DFT results

LaNiIn (space group C2/m) by r²SCAN -> field gradient Vzz (La) -4.86 ×10²¹ V/m², field gradient's asymmetry (La) 0.83, quadrupole coupling size (La) 24.2 MHz, highest NQR line (La) 4.80 MHz, field gradient Vzz (Ni) 10.2 ×10²¹ V/m², field gradient's asymmetry (Ni) 0.24
CaTiO3 (space group Imma) by HSE06 -> computed band gap 3.75 eV; vs experiment: CaTiO3 (Pnma): band gap = 3.4 eV (single crystal)
HgC4N2H4Cl2 (space group Imma) by r2SCAN+rVV10 (remark: elastically unstable) -> density 3.50 g/cm³
Ra2YReO6 (space group Fm-3m) by r²SCAN -> volume 15.2 Å³ per atom